According to Stillinger-Weber (force field), Zn2SeTe (P-4m2) (+3% uniaxial strain along [001], other dimensions held) has a strain energy of 7.101 meV/atom and a tension-positive uniaxial stress of 2.913 GPa.

At the PBEsol level, β-SiC (remark: without LO-TO splitting) shows a top zone-centre optical mode of 786 cm-1. In experiments on SiC (F-43m), the highest zone-centre phonon is 797.5 cm⁻¹ (3C (zinc blende), 292 K, FTIR reflectance).